compound & symmetry & functional & remark & result & experiment \\
\hline
TaNb & Cmmm & r2SCAN & metallic, and in good metals electrons carry most of the heat & electronic thermal conductivity by Wiedemann Franz at 300 K 41 W/(m K); bulk over shear modulus 3.84; longitudinal sound speed 4.49 km/s; transverse sound speed 1.97 km/s; mean sound speed 2.23 km/s; Debye temperature 253 K; minimum lattice thermal conductivity 0.68 W/(m K) & TaNb (alloy, Im-3m): Debye temperature = 260 K (calorimetric, low-temperature specific heat) \\
CuYSi$_2$ & Cmcm, orthorhombic & r2SCAN & metallic, and in good metals electrons carry most of the heat & electronic thermal conductivity by Wiedemann Franz at 300 K 37 W/(m K); bulk over shear modulus 1.63; longitudinal sound speed 6.33 km/s; transverse sound speed 3.68 km/s; mean sound speed 4.08 km/s; Debye temperature 474 K; minimum lattice thermal conductivity 1.2 W/(m K) & - \\
InY$_2$Se & Cmcm, orthorhombic & r²SCAN+rVV10 & metallic, and in good metals electrons carry most of the heat & electronic thermal conductivity by Wiedemann Franz at 300 K (PBEsol) 16 W/(m K); bulk over shear modulus 1.86; longitudinal sound speed 4.58 km/s; transverse sound speed 2.56 km/s; mean sound speed 2.85 km/s; Debye temperature 288 K; minimum lattice thermal conductivity 0.62 W/(m K) & - \\
PbNi$_2$Ho$_2$ & Cmmm, orthorhombic & r2SCAN & metallic, and in good metals electrons carry most of the heat & electronic thermal conductivity by Wiedemann Franz at 300 K 31 W/(m K); bulk over shear modulus 2.79; longitudinal sound speed 3.41 km/s; transverse sound speed 1.68 km/s; mean sound speed 1.89 km/s; Debye temperature 206 K; minimum lattice thermal conductivity 0.51 W/(m K) & - \\
NaCl-type InTe & - & r²SCAN+rVV10 & metallic, and in good metals electrons carry most of the heat & electronic thermal conductivity by Wiedemann Franz at 300 K (r2SCAN) 30 W/(m K); bulk over shear modulus 3.18; longitudinal sound speed 3.22 km/s; transverse sound speed 1.51 km/s; mean sound speed 1.70 km/s; Debye temperature 164 K; minimum lattice thermal conductivity 0.36 W/(m K) & InTe (I4/mcm): Debye temperature = 169 K (single crystal, calorimetric, T^3 term of the specific heat) \\
AlNiGe & F$\bar{4}$3m, cubic & r2SCAN & metallic, and in good metals electrons carry most of the heat & electronic thermal conductivity by Wiedemann Franz at 300 K 99 W/(m K); bulk over shear modulus 2.31; longitudinal sound speed 5.99 km/s; transverse sound speed 3.14 km/s; mean sound speed 3.51 km/s; Debye temperature 428 K; minimum lattice thermal conductivity 1.1 W/(m K) & - \\
Al$_3$PtY$_2$ & R$\bar{3}$m, rhombohedral & r2SCAN & metallic, and in good metals electrons carry most of the heat & electronic thermal conductivity by Wiedemann Franz at 300 K 31 W/(m K); bulk over shear modulus 1.68; longitudinal sound speed 5.39 km/s; transverse sound speed 3.10 km/s; mean sound speed 3.45 km/s; Debye temperature 383 K; minimum lattice thermal conductivity 0.90 W/(m K) & - \\
Al$_2$BaSi$_2$ & Cmcm, orthorhombic & r2SCAN & metallic, and in good metals electrons carry most of the heat & electronic thermal conductivity by Wiedemann Franz at 300 K 12 W/(m K); bulk over shear modulus 1.73; longitudinal sound speed 5.56 km/s; transverse sound speed 3.18 km/s; mean sound speed 3.53 km/s; Debye temperature 364 K; minimum lattice thermal conductivity 0.80 W/(m K) & - \\